DFT results

Within PBEsol, a neutral O interstitial in tetragonal SnSi3 [P-4m2, No. 115] (32-atom cell, Sn-rich) is found to have a formation energy E_f of -3.03 eV.
Within PET-OMat-S (machine-learned potential), orthorhombic CoCu [Pmmn, No. 59] is found to have a mean atomic volume of 11.3 A^3/atom.
The (11-20) surface of rhombohedral Sn2GeSi [R3m, No. 160] (6.4 Å film, hydrogen-capped) was studied in RPBE, where its conduction band minimum below the vacuum level equals 3.53 eV.
A neutral H interstitial in Cu (27-atom cell, from the pure elements) was studied in PBEsol, where its formation energy E_f equals 0.32 eV.
Within LDA, the (1 1 0) surface of B3 ZnO (8.0 Å film) is found to have a calculated smallest valence-to-conduction band gap at the same k-point of 1.245 eV. When bulk ZnO (zinc blende, F-43m) is measured, the band gap is 3.27 eV.
Within PBEsol, the (10-10) surface of delafossite CuRhO2 [R-3m] (3.5 Å film) is found to have a vacuum work function of 5.45 eV.
Within PET-MAD-S 1.6 (machine-learned potential), monoclinic Ga2AlNP2 [Cm, No. 8] is found to have a wavenumber of the lowest-lying optical phonon at the Brillouin zone centre (negative if imaginary) of 119.9 cm-1.
cubic Ir4Al3Ga [Im-3m, No. 229] was studied in r2SCAN+rVV10, where its mean atomic volume equals 13.5 A^3/atom.
Within PBEsol, the (11-20) surface of rhombohedral LiNbS3 [R3c, No. 161] (9.5 Å film) is found to have an E_vac − E_VBM of 6.39 eV.
Cl incorporated on the Se sublattice (3-fold site) in trigonal Cu3Co3S4Se2 [P3m1, No. 156] (16.7% Cl) was studied in HSE06, where its largest atomic spin magnetic moment equals 2.340 μ_B.
Within r2SCAN+rVV10, hexagonal MoTe2 is found to have a mean atomic volume of 25.7 A^3/atom. Experimentally, MoTe2 (P63/mmc) has a volume of 24.96 Å³/atom (diffraction).
monoclinic Ag4AlIn3Te8 [C2, No. 5] was studied in PET-OMat-S (machine-learned potential), where its GH equals 13.48 GPa, its aggregate Young's modulus Y (VRH) equals 36.05 GPa, its highest Γ-point phonon frequency of the simulation cell equals 282.6 cm-1, its energy relative to the composition-weighted average of AgInTe2 and AgAlTe2 in their I-42d forms equals 2.149 meV/atom, its Poisson's ratio from the Hill-averaged bulk and shear moduli equals 0.337 and its polycrystalline longitudinal sound velocity equals 3.146 km s⁻¹.
Within LDA, cubic PdAs2 [Pa-3, No. 205] is found to have a unit cell dimension a of 5.950 Å, a crystal density of 8.081 g/cm³, a mean nearest-neighbour (NN) spacing of 2.444 Å and a min. internuclear distance of 2.426 Å. Experimentally, it has a = 5.97 Å (C2 (pyrite type)) and a density of 7.94 g/cm³ (pyrite, 298 K).
Hg incorporated on the In sublattice (site 2 of 3) in trigonal In3GaSe3S [P3m1, No. 156] (1 in 12) was studied in LDA (remark: doubtful), where its net μ_spin per cell equals 0.001 μ_B and its largest atomic spin magnetic moment equals 0.000 μ_B.
Within PBEsol, orthorhombic NiFe [Pmma, No. 51] is found to have a density of states N(E) averaged over approximately EF ± 0.2 eV of 0.864 states/eV per atom, a ⟨vF⟩ of 3.032 10⁵ m/s, a degree of spin polarisation around EF of -52.74 % and a largest atomic spin magnetic moment of 2.520 μ_B. Experiment gives NiFe (alloy, Fm-3m) an ordered moment of 2.6 μB (for Fe, neutron diffuse scattering).
A neutral vacant Al site in orthorhombic Ga2Al2P3As [Pmm2, No. 25] (32-atom cell) was studied in PBE, where its mean radial displacement of the defect's first coordination shell (positive outward) equals -0.096 Å and its maximum host-atom displacement equals 0.216 Å.